Computed values

## zircon-type ZrSiO4
harmonic phonons in HSE06 (as a correction to r2SCAN's) results
lowest optical phonon at Γ (negative if imaginary) by HSE06: 146 cm⁻¹
highest phonon at Γ without the LO shift by HSE06: 1019 cm⁻¹
lowest phonon among the waves that double the cell (negative if imaginary) by HSE06: 102 cm⁻¹
most imaginary phonon (negative, or 0 if there is none) by HSE06: 0 cm⁻¹
highest phonon by HSE06: 1116 cm⁻¹
mean phonon frequency by HSE06: 481 cm⁻¹
lab value: highest zone-centre phonon 1008 cm⁻¹ (zircon, tetragonal, Raman spectroscopy)

## AcNbO4 in I41/a, #88, element: O
harmonic phonons in HSE06 (as a correction to r2SCAN's) results
lowest optical phonon at Γ (negative if imaginary) by HSE06: 84 cm⁻¹
highest phonon at Γ without the LO shift by HSE06: 835 cm⁻¹
lowest phonon among the waves that double the cell (negative if imaginary) by HSE06: 50 cm⁻¹
most imaginary phonon (negative, or 0 if there is none) by HSE06: 0 cm⁻¹
top of the phonon spectrum by HSE06: 842 cm⁻¹
mean phonon frequency by HSE06: 334 cm⁻¹

## LiAgAl2Te4 in Pc, #7
harmonic phonons in HSE06 (as a correction to r2SCAN's) results
lowest optical phonon at Γ (negative if imaginary) by HSE06: 32 cm⁻¹
highest phonon at Γ without the LO shift by HSE06: 336 cm⁻¹
lowest phonon among the waves that double the cell (negative if imaginary) by HSE06: 29 cm⁻¹
most imaginary phonon (negative, or 0 if there is none) by HSE06: 0 cm⁻¹
top of the phonon spectrum by HSE06: 348 cm⁻¹
mean phonon frequency by HSE06: 167 cm⁻¹

## CuSc3O5 in C2/c, element: Cu
harmonic phonons in HSE06 (as a correction to r2SCAN's) results
lowest optical phonon at Γ (negative if imaginary) by HSE06: 90 cm⁻¹
highest phonon at Γ without the LO shift by HSE06: 643 cm⁻¹
lowest phonon among the waves that double the cell (negative if imaginary) by HSE06: 61 cm⁻¹
most imaginary phonon (negative, or 0 if there is none) by HSE06: 0 cm⁻¹
top of the phonon spectrum by HSE06: 698 cm⁻¹
mean phonon frequency by HSE06: 352 cm⁻¹